At the r2SCAN+rVV10 level, calcium silicofluoride [R-3] shows a magnetic moment per atom of 0.0 μB/atom. According to r2SCAN+rVV10, LiSrAlP2 (lithium strontium aluminum phosphide) [P3m1] has a calculated density of 2.94 g/cm3, an energy above the lowest-energy combination of other phases of 83 meV atom⁻¹ and an E_coh per atom of 3.90 eV/atom. At the PBEsol level, TiCaOF4 [Cc] shows an enthalpy of formation of -3.6 eV/atom. At the r2SCAN+D4 level, AcOI [P4/nmm] shows a lowest zone-center optical phonon frequency of 68 cm^-1, a max. Gamma-point phonon frequency (incl. LO/TO splitting) of 499 cm^-1 and a minimum eigenvalue of the static dielectric tensor of 7.41. At the r2SCAN+rVV10 level, CaTaO4H [Cm] shows a cell volume per atom of 13 Å^3/atom. At the HSE06 level, rock-salt thallous chloride shows a computed band-gap energy of 3.1 eV. Experimentally, TlCl (cubic, Pm-3m) has a band gap of 3.2 eV. At the r2SCAN level, Rb2WN2F2 [Fmm2] shows a calculated density of 5.74 g/cm3, an energy above the lowest-energy combination of other phases of 248 meV atom⁻¹ and an E_coh per atom of 4.56 eV/atom. At the isotropic Eliashberg theory in r2SCAN level, LiAl2B4 (lithium aluminum boride) [Immm] shows a Tc (iso. Eliashberg, r2SCAN) of 0.0 K. At the r2SCAN level, CaSrAs2O7 [P21/c] shows a calculated density of 3.84 g/cm3, an energy above the lowest-energy combination of other phases of 17 meV atom⁻¹ and an E_coh per atom of 4.95 eV/atom. According to PBEsol, Tm4RuHg2Tl intermetallic [P4/mmm] has a calculated density of 12.83 g/cm3 and a D(EF) of 0.55 per eV per atom. At the r2SCAN+rVV10 level, Mg3ZrHg5 intermetallic [I4mm] shows an enthalpy of formation of -0.2 eV/atom. According to r2SCAN+D4, harmonic, LaSbTe4 [P4mm] has a lowest optical phonon frequency ω_opt(Γ) in r2SCAN (< 0 if imaginary) of 22 cm^-1, a r2SCAN frequency of the highest-lying Γ phonon before the LO-TO correction of 173 cm^-1, a DFT (r2SCAN) frequency of the lowest-lying period-doubling lattice mode (imaginary taken as negative) of -77 cm^-1, a r2SCAN+vdW most imaginary phonon frequency (negative, or 0 if there are no imaginary modes) of -77 cm^-1 and a phonon cutoff frequency from r2SCAN of 174 cm^-1. According to r2SCAN, Ac3Pt5 intermetallic [P-62m] has a cell volume per atom of 24 Å^3/atom. At the r2SCAN+rVV10 level, NbS2Cl2 [Cmce] shows a cell volume per atom of 22 Å^3/atom. Experiment gives NbS2Cl2 (C2/m) a volume of 21.90 Å³/atom (diffraction). According to PBE, NaMgPb [P-62m] has a cell volume per atom of 27 Å^3/atom. According to r2SCAN, K2CdF4 [I4/mmm] has a r2SCAN-calculated ε_inf of 2.06.